DFT-PBE gives Sn2SiGeO8 (Immm) a mean electron mass of 0.23 m_e.
DFT (LDA) gives Al3PAsSb (P3m1) a volume of 23 Å³/atom.
PW91 predicts that ordered InAs0.2Sb0.8 (R3m) has an energy of formation of -0.2 eV/atom.
DFT-PBEsol gives ordered CuCl0.5I0.5 (P3m1) a hole mass (harmonic mean over directions) of 0.437 m_e.
DFT-r2SCAN predicts that AlGa4AsPSb3 (Cm) has an energy of formation of -0.3 eV/atom.
MACE-MPA-0 (machine-learned potential) predicts that Fe5Co2Pd3 (P4/mmm) has a lowest optical phonon at the zone centre (negative if imaginary) of 59.72 cm⁻¹.
DFT-PBE predicts that SnCuBaO4 (I4mm) (at 8 GPa) (remark: doubtful) has a density of states within about 0.2 eV of the Fermi level of 0.124 states/eV per atom.
DFT (LDA) gives ordered Cd0.5Hg0.5Te (P3m1) a volume of 34 Å³/atom.
DFT-r2SCAN gives Ta4WN5 (P-6m2) a lattice constant a of 2.932 Å, a lattice constant c of 14.38 Å, a density of 15.17 g/cm³, a mean distance to the nearest neighbour of 2.215 Å, a shortest distance from N to its first shell of neighbours of 2.197 Å and a longest distance from N to its first shell of neighbours of 2.231 Å.
DFT-PBEsol predicts that tantalum arsenide (TaAs) (I41md) ((001) plane strained biaxially by -0.8%) has a lattice constant a of 3.405 Å, a lattice constant c of 11.70 Å, a density of 12.53 g/cm³, a mean distance to the nearest neighbour of 2.593 Å, a shortest distance from As to its first shell of neighbours of 2.593 Å and a longest distance from As to its first shell of neighbours of 2.596 Å. Experiment gives unstrained TaAs (body-centred tetragonal NbAs type, I41md) a = 3.435, c = 11.641 Å (literature crystal structure determination).
DFT-PBE gives ordered Ga0.75Al0.25N (Cm) a volume of 11 Å³/atom.
DFT-PBEsol gives Nb2Ta2TiN5 (C2/m) ((010) plane strained biaxially by +2%) a volume of 11 Å³/atom.
PBE0 predicts that LuYCl6 (C2) has a calculated band gap of 6.8 eV.
GFN1-xTB (tight binding) predicts that Pt7Sb (Fm-3m) has a volume of 16 Å³/atom.
MACE-MPA-0 (machine-learned potential) predicts that SrCaTi2O6 (I-42m) (+1.6% biaxial strain in the (001) plane) has an energy relative to the unstrained cell of 5.440 meV/atom and a mean in-plane stress, positive in tension of 4.483 GPa.
DFT-PBEsol predicts that MnCdS2 (Cm) (uniaxial strain ∥ [100]: +1.6%) has a lattice constant a of 7.063 Å, a lattice constant b of 11.96 Å, a lattice constant c of 6.515 Å, a density of 4.190 g/cm³, a mean distance to the nearest neighbour of 2.422 Å and a shortest distance from Cd to its first shell of neighbours of 2.525 Å.
SevenNet-l3i5 (machine-learned potential) gives Ir4ScSr (F-43m) (remark: without LO-TO splitting) a top optical phonon of 184 cm-1.
DFT-PBE gives ZnPbSeTe (R3m) a mean electron mass of 0.22 m_e.
DFT-PBEsol gives Co4N (Pm-3m) (no spin) a volume of 10 Å³/atom.
DFT-PBEsol gives IrSb3 (Im-3) (-1.6% uniaxial strain along [111]) a lowest optical phonon at the zone centre (negative if imaginary) of 80.13 cm⁻¹.
DFT-PBE gives Pb3Sn2Si3 (R3m) ((0001) plane strained biaxially by +2%) a volume of 33 Å³/atom.
HSE03 predicts that ordered In0.6Ga0.4P (I-4m2) (uniaxial strain ∥ [100]: +2.4%) has a calculated smallest direct gap of 1.238 eV.
PET-OMAD-S+D3(BJ) (machine-learned potential) predicts that GaAl3N4 (P3m1) (-0.8% uniaxial strain along [0001]) has an energy relative to the unstrained cell of 0.692 meV/atom and a uniaxial stress, positive in tension of -2.580 GPa.
EAM (force field) gives MoW6 (R-3) ((0001) plane strained biaxially by +3%) a volume of 16 Å³/atom.